Calculated properties

kesterite-type Cu2GeTe4Zn (under biaxial strain of +0.5% in the (110) plane) was studied in HSE, where its cell volume per atom equals 27.7 Å3/atom.
Within GGA-PBEsol, FeTi (Cmmm, no. 65) (remark: without LO-TO splitting) is found to have a top zone-centre optical mode of 318 cm^-1.
Within PET-OMAD-S (machine-learned potential), magnesium monosulfide (Pmmn, no. 59) is found to have a cell volume per atom of 24.3 Å3/atom. Experiment gives MgS (Fm-3m) a volume of 17.61 Å³/atom (diffraction).
Within MN12-SX, GaAl4Sb3As2 (R3m) is found to have a computed band gap of 0.56 eV.
ordered PbS0.8Se0.2 (I4/mmm, no. 139) was studied in HSE, where its computed band gap equals 0.79 eV.
As2Ga4PSb (I-4, no. 82) was studied in PET-OMAD-S (machine-learned potential), where its heat of formation equals -0.26 eV atom⁻¹.
Within r²SCAN+SOC, AlInNa2S2Se2 (C2, no. 5) is found to have a computed band gap of 2.85 eV.
KNaSe (F-43m, no. 216) was studied in HSE, where its heat of formation equals -1.13 eV atom⁻¹.